Simulation summary

r²SCAN predicts that AgF4Ni (P2_1/c) (all spins aligned parallel) has a magnetization M of 0.17 Bohr magnetons per atom. MS1 predicts that NiS6Ti3 (R-3) (uniaxially strained by +3% along [1-100]) has a calculated bandgap energy of 0.00 eV. In the lab, unstrained Ni0.3333TiS2 (alloy) shows a band gap of 0 eV (a metal, no gap). r²SCAN gives FePd2Ti (I4/mmm) (remark: doubtful) a polycrystalline longitudinal elastic wave velocity vl of 5.529 km s⁻¹, a shear sound speed (polycrystalline) of 2.929 km s⁻¹ and a Debye temperature from elastic wave velocities of 401.1 K. r²SCAN gives AlO4W (Immm) (at a pressure of 15 GPa) (remark: doubtful: the cells may differ in a second way, such as a distortion that only some of them made, so their differences needn't come from the stated change) a cell volume per atom of 9.6 A^3/atom. As measured, AlO4W (C2/m) at ambient pressure has a volume of 9.78 Å³/atom (diffraction). vdW-DF-cx gives La2Ni3Pt (R-3m) a cell volume per atom of 17.0 A^3/atom. MS1 gives Ge2O6SnZr (P4/mmm) a median optical excitation energy of 4.686 eV. r²SCAN predicts that BaCuIn (C2/m) has a N(E) within ~0.2 eV of EF of 0.613 states/eV per atom. HSE gives Zr2InN (P63/mmc) (-1.6% biaxial strain in the (0001) plane) a calculated bandgap energy of 0.00 eV.